DFT results

compound  symmetry  system  method  calculated smallest direct gap [eV]  expt.
AlH3 (aluminum hydride)  R-3c  at 6 GPa  HSE06@PBE  4.400  AlH3 (R-3c) at ambient pressure: optical gap = 3.72 eV (powder, UV-vis diffuse reflectance absorption edge)
matlockite-type SrFI  -  -  DFT-LDA  4.146  -
NaCl-type barium oxide  -  -  HSE06@PBE  3.333  smallest direct gap = 3.98 eV (NaCl type, single crystal, 2 K, direct gap at X point)
c-boron arsenide  -  (001)-plane biaxial strain: +1.5%  SCAN  3.307  unstrained BAs (zinc blende, F-43m): smallest direct gap = 4.12 eV (300 K, spectroscopic ellipsometry)